formula & space group & lab value & theory & formation energy per atom [eV/atom] \\
\hline
B$_4$ScTi & P6/mmm, #191 & - & r²SCAN & -1.01 \\
gamma-GaSe & R3m & GaSe (P-6m2): formation enthalpy = -159 kJ/mol (298 K) & r2SCAN+D4 & -0.68 \\
Ni$_2$SbSr$_5$ & I4/mcm, #140 & - & r²SCAN & -0.33 \\
AgCd2AlTe4 & I-4 & - & r²SCAN & -0.50 \\
CuIrO$_4$ & Cmmm, #65 & - & r²SCAN & -0.74 \\
In$_3$Sr$_4$ & R-3, #148 & - & r²SCAN & -0.46 \\
CuInSe$_4$Sn & I-4, #82 & - & r²SCAN & -0.50 \\
GePd$_4$ & P-1, #2 & - & r²SCAN & -0.34 \\
Hf$_3$Se$_2$ & I4/mmm, #139 & - & r2SCAN+D4 & -1.08 \\
Ba3GaO & Pm-3m & - & r2SCAN+rVV10 & -1.33 \\
dysprosium aluminate perovskite & - & formation enthalpy = -1794.6 kJ/mol (perovskite, 298 K) & r2SCAN+rVV10 & -3.74 \\
Cu$_3$O$_8$Ta$_2$ & P-1, #2 & - & r2SCAN+U & -2.08 \\
dibismuth trimolybdenum dodecaoxide (Bi$_2$Mo$_3$O$_{12}$) & P2$_1$/c, #14 & - & HSE06 & -1.72 \\
Co$_3$Ge$_5$Tb$_2$ & Ibam, #72 & - & PBEsol & -0.67 \\
CdClO$_3$V & Pnma, #62 & - & HSE06 & -1.94 \\
Ga$_3$InO$_6$ & R3, #146 & - & r²SCAN & -1.99 \\
Mo$_2$O$_{11}$V$_2$ & R-3m, #166 & - & r2SCAN+rVV10 & -2.17 \\
double perovskite strontium nickel molybdate & I4/m, #87 & formation enthalpy = -2418 kJ/mol (powder, 298.15 K, drop solution calorimetry) & r2SCAN+U & -2.50 \\
YNi5Zn7 & Imm2 & - & r²SCAN & -0.30 \\
CaFeLaMoO$_6$ & Pc, #7 & - & r2SCANh & -2.74 \\
monazite-type yttrium phosphate & - & - & r2SCAN+rVV10 & -3.33 \\
RuP4 & C2221 & - & r²SCAN & -0.49 \\
Al$_7$N$_8$Sc & Cm, #8 & - & r2SCAN+rVV10 & -1.66 \\
BNd & Cmcm, #63 & - & r²SCAN & -0.38 \\
PS$_3$Te & P2$_1$/m, #11 & - & r2SCAN+rVV10 & 0.07 \\
Ir$_2$YZr$_3$ & Fd-3m, #227 & - & r²SCAN & -0.62 \\
monoclinic LiVO3 & C2/c & - & r²SCAN & -2.53 \\
InKO$_2$ & R-3m, #166 & - & r2SCANh & -1.81 \\
AgGaSTe & Cc, #9 & - & r2SCAN+rVV10 & -0.43 \\
NaScTe$_2$ & R-3m, #166 & - & r²SCAN & -1.42 \\
Al2SiTe & I-42d & - & r²SCAN & -0.20 \\
Sr3GeO & Pnma & - & HSE06 & -1.46 \\